DFT results

AuCl3 in P21/c | revPBE (remark: it relaxed far from the starting structure) | lattice parameter a: 8.439 Å | unit-cell parameter b: 12.941 Å | unit cell dimension c: 8.786 Å | β angle: 118.30 degrees; vs observed: a = 6.57, b = 11.04, c = 6.44 Å (X-ray cell quoted from Acta Cryst. 11, on the paper's own axes)
CsCl-type CsI in Pm3̄m, #221 | MS2 | lattice parameter a: 4.606 Å; vs observed: a = 4.57 Å (298 K)
α-MnAs in P63/mmc | optB86b-vdW | formation energy per atom: -0.24 eV per atom; vs observed: formation enthalpy = -57.3 kJ/mol (kaneite, single crystal, 298.15 K)
orthorhombic GeS₂ in Fdd2, #43 | r2SCAN+rVV10 | energy required to separate the solid into free neutral atoms: 3.80 eV per atom; vs observed: GeS2 (phase not stated): cohesive energy = 3.63 eV per atom (heats of formation)
AgInTe₂ in I4̄2d, #122 | RPBE | lattice parameter a: 6.678 Å | unit cell dimension c: 13.167 Å; vs observed: a = 6.42, c = 12.59 Å (chalcopyrite, 298 K)
L12 FePd₃ | r2SCAN+D4 | formation energy per atom: -0.15 eV per atom; vs observed: formation enthalpy = -63.99 kJ/mol (high-temperature direct synthesis calorimetry)
Ca₂CuO₃ in Immm, #71 | RPBE | elastic constant C33: 217 GPa | elastic constant C44: 94.8 GPa | elastic constant C66: 27.1 GPa
half-Heusler ZrNiSn in F-43m | HSE06, corrected for spin-orbit coupling | formation energy per atom: -0.80 eV per atom